{"compound": "Cr2AlB2 MAB phase", "method": "GGA-PBEsol", "density of states within about 0.2 eV of the Fermi level [states/eV per atom]": 0.475, "Drude plasma energy (mean over directions) [eV]": 3.586, "resistivity times mean free path, ρλ (mean over directions) [10⁻¹⁶ Ω m²]": 12.58}
{"compound": "Pb2BiTaO6", "space_group": "I4/m, tetragonal", "method": "SevenNet-l3i5 (machine-learned potential)", "lowest optical phonon at the zone centre (negative if imaginary) [cm⁻¹]": -119.0}
{"compound": "La2YSc3O9", "space_group": "P4/mmm, tetragonal", "method": "MACE-MPA-0 (machine-learned potential)", "remark": "without LO-TO splitting", "highest zone-center phonon [cm⁻¹]": 810}
{"compound": "Sn3S4Se2", "system": "free-standing 2D crystal, uniaxial ΔL/L0 = -0.75% along the in-plane direction orthogonal to a shortest lattice vector", "method": "GGA-PBEsol", "electron affinity [eV]": 5.24}
{"compound": "ZrTi3O8", "space_group": "P2/m", "method": "vdW-DF-cx", "hole mass (harmonic mean over directions) [m_e]": 2.182}
{"compound": "W3MoS7Se", "space_group": "P3m1, trigonal", "method": "r2SCAN+D3(BJ)", "calculated band gap [eV]": 0.92}
{"compound": "rutile SnO2", "space_group": "P42/mnm", "expt.": "volume 11.91 Å³/atom (diffraction)", "method": "DFT-LDA", "volume [Å³ per atom]": 11.9}
{"compound": "Eu4Au9Cd13", "space_group": "P-6m2, hexagonal", "method": "PBE+U", "largest spin moment on one atom [μB]": 6.750}
{"compound": "TiNiGe2", "space_group": "Pmn21, orthorhombic", "system": "-1.5% uniaxial strain parallel to [100]", "method": "SevenNet-0 (machine-learned potential)", "remark": "doubtful: it relaxed to a cell whose proportions differ from the given one's by over 8%", "energy relative to the unstrained cell [meV/atom]": 0.878, "uniaxial stress, positive in tension [GPa]": -1.280}
{"compound": "Cd3Tl", "space_group": "R-3m, rhombohedral", "method": "LAK", "remark": "doubtful", "mean Fermi velocity [10⁵ m/s]": 9.788}
{"compound": "α-aluminum oxide", "space_group": "R-3c, rhombohedral", "system": "under 12 GPa pressure", "method": "GGA-PBEsol", "change in volume [%]": -4.389}
{"compound": "Cs2NaBiI6", "space_group": "I4/mmm, tetragonal", "method": "HSE06 hybrid DFT", "calculated band gap [eV]": 3.07}
{"compound": "Al5P3As2", "space_group": "R3m, rhombohedral", "method": "GFN1-xTB (tight binding)", "lowest optical phonon at the zone centre (negative if imaginary) [cm⁻¹]": 46.09}
{"compound": "MgCdZn2O4", "space_group": "Pm, monoclinic", "method": "MACE-MPA-0 (machine-learned potential)", "shear modulus (Hill average) [GPa]": 32.26, "Young's modulus (Hill average) [GPa]": 88.01, "Poisson's ratio (Hill average)": 0.364, "longitudinal speed of sound in a polycrystal [km/s]": 5.416, "transverse speed of sound in a polycrystal [km/s]": 2.505, "elastic Debye temperature [K]": 353.8}
{"compound": "cubic STO", "system": "at the lattice parameters of CaTiO3", "expt.": "unstrained SrTiO3 (Pm-3m): band gap 3.2 eV (bulk)", "method": "GW (G0W0 from PBE)", "calculated band gap [eV]": 3.33}
{"compound": "HfPtSe4", "space_group": "P21/m, monoclinic", "method": "rev-vdW-DF2", "calculated smallest direct gap [eV]": 0.490}
{"compound": "CaPbHfTiO6", "space_group": "I-4, tetragonal", "method": "PBEsol+U", "volume [Å³ per atom]": 12.5}
{"compound": "Li2TaNbO6", "space_group": "R3, rhombohedral", "method": "GGA-PBEsol", "hole mass (harmonic mean over directions) [m_e]": 1.775}
{"compound": "Be5CdO6", "space_group": "Cm, monoclinic", "method": "DFT-LDA", "remark": "doubtful", "hole mass (harmonic mean over directions) [m_e]": 1.833}
{"compound": "tungsten", "space_group": "Im-3m, cubic", "expt.": "bulk modulus 310 GPa (soft)", "method": "r2SCAN meta-GGA", "bulk modulus [GPa]": 320}
{"compound": "CuMnTaO4", "space_group": "P4322", "method": "PBE+U", "volume [Å³ per atom]": 13.4}
{"compound": "Co2Cu3", "space_group": "R-3m, rhombohedral", "method": "EAM (force field)", "volume [Å³ per atom]": 11.5}
{"compound": "Cs2AuPBr6", "space_group": "P4/mmm, tetragonal", "system": "at the lattice parameters of Cs2AuPI6", "method": "r2SCAN+D3(BJ)", "calculated band gap [eV]": 0.00}
{"compound": "WNb3Se7Te", "space_group": "P3m1, trigonal", "system": "(0001) in-plane biaxial strain of +1.5%, no out-of-plane cell relaxation", "method": "r2SCAN+D3(BJ)", "mean distance to the nearest neighbour [Å]": 2.608, "shortest distance from Nb to its first shell of neighbours [Å]": 2.575, "longest distance from Nb to its first shell of neighbours [Å]": 2.793}